Calculated properties

Q: What does Stillinger-Weber (force field) give for trigonal ordered Cd₀.₅Hg₀.₅Te (P3m1) (+1.5% biaxial strain in the (0001) plane)?
A: The lowest optical-branch frequency at the BZ center (negative for an imaginary mode) is 45.16 1/cm.

Task: estimate the LDA result for rhombohedral zinc selenide (R3m) (on the lattice of ZnS).
Answer: hole eff. mass (directional harmonic avg.) 0.281 m0
In the lab, unstrained ZnSe (zincblende, F-43m) shows a hole mass of 0.6 m_e.

Q: What does LDA give for trigonal ZrSn₄S₁₀ (P3̄m1)?
A: The electron band mass is 0.54 m0.

Q: What does PBE+U give for orthorhombic CoPbGe₂O₇ (Cmcm)?
A: The largest atomic spin magnetic moment is 3.110 μB.

Q: What does GGA-PBE give for K2PtC2 (P-3m1)?
A: The a is 5.216 Å, the lattice parameter c is 5.221 Å, the theoretical density is 4.013 g/cm^3 and the nearest-neighbor distance averaged over all atoms is 2.129 Å.
When it is measured, a = 5.094, c = 5.227 Å (4 K, neutron powder diffraction).

Task: estimate the MACE-MPA-0 (machine-learned potential) result for trigonal Ru₃Ni₅Ge₂Si₂ (P3m1) (+1.6% biaxial strain in the (0001) plane, other dimensions held).
Answer: E_strained − E_unstrained 10.01 meV atom⁻¹ and ⟨σ_∥⟩ (tension positive) 7.804 GPa

Q: What does LDA give for MnSnTi2O6 (R3) (remark: doubtful)?
A: The electron band mass is 2.26 m0.

Q: What does GGA-PBEsol give for post-perovskite NaCoF₃?
A: The theoretical density is 4.132 g/cm^3, the nearest-neighbor distance averaged over all atoms is 2.077 Å, the a is 2.959 Å, the unit-cell edge length b is 10.23 Å, the lattice parameter c is 7.380 Å and the average distance from the Co site to its 6 nearest neighbors is 2.029 Å.

Task: estimate the GGA-PBEsol result for tetragonal ordered PbHf₀.₅Zr₀.₅O₃ (P4/mmm).
Answer: lowest optical-branch frequency at the BZ center (negative for an imaginary mode) -127.6 1/cm

Q: What does PBE+D3(BJ) give for hexagonal gallium(II) sulfide (P6₃mc)?
A: The relative energy E_rel (reference: P6̄m2 structure) is 0.20 meV atom⁻¹.

Q: What does GGA-PBEsol give for tetragonal ordered Mg₀.₅Hg₀.₂₅Zn₀.₂₅S (P4mm)?
A: The lowest optical-branch frequency at the BZ center (negative for an imaginary mode) is -54.82 1/cm.

Q: What does GGA-PBE give for Heusler MnPd2Ge (Fm-3m)?
A: The lowest optical-branch frequency at the BZ center (negative for an imaginary mode) is 98.23 1/cm.

Q: What does LAK give for zinc-blende aluminum phosphide (F4̄3m)?
A: The volume per atom is 20.8 Å^3/atom.

Task: estimate the GGA-PBEsol result for Sr2SnTiO6 (P4mm) (remark: doubtful: it includes the strain energy of another functional's geometry).
Answer: formation energy per atom -2.75 eV/atom

Task: estimate the r2SCAN+rVV10+SOC result for orthorhombic V₆BC₃ (Amm2).
Answer: volume per atom 9.2 Å^3/atom

Task: estimate the SCAN result for monoclinic Hf₃W₃C₅ (Cm) (remark: doubtful: it includes the strain energy of another functional's geometry).
Answer: formation energy per atom -0.49 eV/atom

Q: What does rev-vdW-DF2 give for trigonal W₃NbSe₅Te₃ (P3m1)?
A: The formation energy per atom is -0.42 eV/atom.

Task: estimate the rev-vdW-DF2 result for 8H-zinc sulfide (started as P63mc (form 1)) (remark: doubtful: it includes the strain energy of another functional's geometry).
Answer: formation energy per atom -0.91 eV/atom
Measurements on ZnS (phase not stated) find a formation enthalpy of -200.8 kJ/mol (298 K).

Q: What does GGA-PBE give for tetragonal MnNi₂ (I4/mmm) (on the lattice of VNi2)?
A: The magnetic moment per atom is 0.99 μ_B/atom.

Q: What does GGA-PBEsol give for tetragonal ordered SnZr₀.₅Ti₀.₅O₃ (P4mm) (at 8 GPa)?
A: The volume per atom is 12.6 Å^3/atom.

Task: estimate the GGA-PBE result for trigonal LiCu₂ (P3̄m1) (remark: without LO-TO splitting).
Answer: highest Γ-point phonon frequency 392 1/cm

Task: estimate the GGA-PBE result for trigonal HfMo₂N₃ (P3̄m1) (remark: doubtful: it includes the strain energy of another functional's geometry).
Answer: formation energy per atom -0.60 eV/atom

Task: estimate the PET-OMAD-S (machine-learned potential) result for orthorhombic ZrPtSi₂ (Pmc2₁).
Answer: lowest optical-branch frequency at the BZ center (negative for an imaginary mode) 61.17 1/cm

Task: estimate the LAK result for orthorhombic GaAlNSb (Pmm2).
Answer: electronic density of states near the Fermi level (within about 0.2 eV) 0.259 states/eV per atom and Fermi-surface average of v_F 8.201 10⁵ m/s

Task: estimate the GGA-PBEsol result for Tl2Ga2SeTe3 (Fmm2) (+1.5% uniaxial strain along [100]).
Answer: a 6.759 Å, unit-cell edge length b 11.56 Å, lattice parameter c 11.71 Å, theoretical density 7.331 g/cm^3, nearest-neighbor distance averaged over all atoms 2.765 Å and min. Tl–1NN distance 3.380 Å

Q: What does MS2 give for trigonal Pd₄Au₃Ag₂In₃ (P3̄m1)?
A: The calculated bandgap is 0.00 eV.

Q: What does PW91 give for a two-dimensional crystal of ZrSSe (remark: doubtful)?
A: The E_vac − E_VBM is 5.88 eV.

Task: estimate the GGA-PBEsol result for hexagonal ordered Ta₀.₅Nb₀.₅C (P6̄m2).
Answer: electronic density of states near the Fermi level (within about 0.2 eV) 0.450 states/eV per atom and Fermi-surface average of v_F 5.889 10⁵ m/s

Q: What does GGA-PBEsol give for tetragonal Cs₂SbCl₆ (I4₁/amd) (-4.5% biaxial strain in the (100) plane, other dimensions held)?
A: The nearest-neighbor distance averaged over all atoms is 2.722 Å, the min. Cs–1NN distance is 3.471 Å and the distance from cesium to the furthest atom in its first coordination sphere is 3.608 Å.

Q: What does r²SCAN give for cubic zirconia (Fm3̄m)?
A: The modulus of rigidity (Hill average) is 115.7 GPa, the Hill Young's modulus E_H is 301.9 GPa, the C11 is 563.6 GPa, the C12 is 104.1 GPa and the C44 is 70.35 GPa.
Experiment gives ZrO2 (Fm-3m) a Young's modulus of 210 GPa (cubic), a C11 of 410 GPa (cubic, single crystal), a C12 of 110 GPa (cubic, single crystal, Y2O3-stabilised, 4-20 wt% Y2O3) and a C44 of 60 GPa (cubic, single crystal). Experiment gives ZrO2 (baddeleyite, P21/c) a shear modulus of 97 GPa.

Task: estimate the GGA-PBEsol result for diaboleite (H₄Pb₂CuO₄Cl₂) (+2% biaxial strain in the (001) plane).
Answer: a 5.939 Å, lattice parameter c 5.384 Å, theoretical density 5.393 g/cm^3, nearest-neighbor distance averaged over all atoms 1.508 Å, min. Cl–1NN distance 2.273 Å and distance from chlorine to the furthest atom in its first coordination sphere 2.510 Å
When unstrained H4Pb2CuO4Cl2 (diaboleite, P4mm) is measured, a = 5.84, c = 5.47 Å (single crystal, Weissenberg and Laue X-ray) and the density is 5.42 g/cm³ (single crystal, microbalance).

Task: estimate the PET-OMat-S (machine-learned potential) result for orthorhombic S₂MoO₉ (Cmmm).
Answer: bulk modulus 152 GPa